r²SCAN gives Co1 Rh3 Ru4 (Pm) ((001)-plane biaxial strain: +0.8%) a theoretical bandgap of 0.00 eV.

BEEF-vdW gives Si1 Te2 (I4/mcm) (at 4.5 gigapascals) an electronic density of states near the Fermi level (within about 0.2 eV) of 0.448 states/eV per atom.

PBEsol predicts that Ca1 Ga3 Li1 (I-4m2) has a second-order elastic constant C33 of 95.58 GPa, a second-order elastic constant C44 of 35.10 GPa, an isotropic Poisson ratio (VRH) of 0.227, a polycrystalline longitudinal sound velocity of 4.660 km s⁻¹, a polycrystalline transverse sound velocity of 2.769 km s⁻¹ and a Debye temperature from elastic wave velocities of 342.1 K.

As measured, unstrained Ga1 S8 V4 (F-43m) has a volume of 17.34 Å³/atom (diffraction). PET-OMAD-S (machine-learned potential) gives Ga1 S8 V4 (F-43m) ((001)-plane biaxial strain: +0.75%) a cell volume per atom of 16.7 A^3/atom.

r²SCAN gives Fe1 Si1 Y1 (Pnma) an electronic density of states near the Fermi level (within about 0.4 eV) of 0.995 states/eV per atom.

HSE06 predicts that scheelite GdAsO4 has a reciprocal of the direction-averaged inverse hole effective mass of 1.781 m_0 and a maximum atom-resolved spin moment of 6.949 Bohr magnetons.

In the lab, SrZrO3 (Pnma) shows a volume of 13.79 Å³/atom (diffraction). PET-OMAD-S (machine-learned potential) gives SrZrO3 (Pnma) a cell volume per atom of 13.6 A^3/atom.

When C2H7N3O2 (P-1) is measured, a = 4.345, b = 6.295, c = 8.543 Å (single crystal, 293 K, single-crystal X-ray diffraction, on the paper's own axes). r2SCAN+D3(BJ) gives C2H7N3O2 (P-1) a lattice constant a of 4.254 angstrom, a unit cell dimension b of 6.268 angstrom, a unit-cell parameter c of 8.423 angstrom, a density of 1.630 g/cc and a mean NN distance of 1.126 angstrom.

PBEsol gives monoclinic CaC2-II a ΔE (vs. I4/mmm phase) of -5.13 meV/atom.

vdW-DF-C09 predicts that Ge3 Se3 Sn1 Te1 (Amm2) has a CBM effective mass of 0.24 m_0.

r2SCAN+D3(BJ) predicts that C10H2I2O2S2 (P2_1/c) (at 3 gigapascals) has a theoretical bandgap of 0.65 eV.

r2SCAN+SOC predicts that Ag2 Al1 Ba1 Se4 (I-42m) has a formation energy per atom of -1.01 eV/atom.

r2SCAN+rVV10 gives Ge1 O6 Te1 Y1 (P312) (remark: doubtful: the average over energy may be far from the value at the Fermi level itself, and can even change the other way) an electronic density of states near the Fermi level (within about 0.2 eV) of 0.480 states/eV per atom.

r2SCAN+D3(BJ) predicts that Si3CSe8 (C2) has a cell volume per atom of 28.3 A^3/atom.

vdW-DF3-opt2 gives Cd1 Mg5 S5 Se1 (P3m1) a theoretical bandgap of 2.13 eV.

PET-OMat-S (machine-learned potential) gives Fe5 Hf1 (F-43m) a polycrystalline longitudinal sound velocity of 5.065 km s⁻¹, a polycrystalline transverse sound velocity of 2.653 km s⁻¹ and a Debye temperature from elastic wave velocities of 376.6 K.

MVS predicts that Au1 Ni2 Zn1 (P4/mmm) (at 2.5 gigapascals) has an electronic density of states near the Fermi level (within about 0.2 eV) of 0.822 states/eV per atom, an average Fermi velocity of 2.968 10⁵ m/s, a near-EF spin polarization of -73.67 % and a maximum atom-resolved spin moment of 0.355 Bohr magnetons.

PBEsol gives Nb5Ge3 (I4/mcm) (+1% biaxial strain in the (100) plane) a cell volume per atom of 16.7 A^3/atom.

PBEsol predicts that CrGaF6 (P3) has a CBM effective mass of 4.17 m_0.

LDA gives In2 O2 Te1 (I4/mmm) (remark: doubtful: it includes the strain energy of another functional's geometry) a formation energy per atom of -1.09 eV/atom.

SevenNet-0 (machine-learned potential) gives Au2 Ga7 Sc1 (I4/mmm) a G_VRH of 10.12 GPa, an E_VRH of 28.92 GPa, a second-order elastic constant C11 of 84.96 GPa, a second-order elastic constant C12 of 51.70 GPa, a second-order elastic constant C13 of 65.35 GPa and a second-order elastic constant C33 of 80.75 GPa.

HSE06 predicts that Ba4 O6 Sb1 (R-3c) has a theoretical bandgap of 0.00 eV.

As measured, Co (P63/mmc) has a bulk modulus of 191.4 GPa (isothermal). PBEsol predicts that Co (Pm-3n) has a compression modulus of 234 GPa.

PBEsol gives Au2 Cu1 Sn4 (C2/m) a formation energy per atom of -0.16 eV/atom.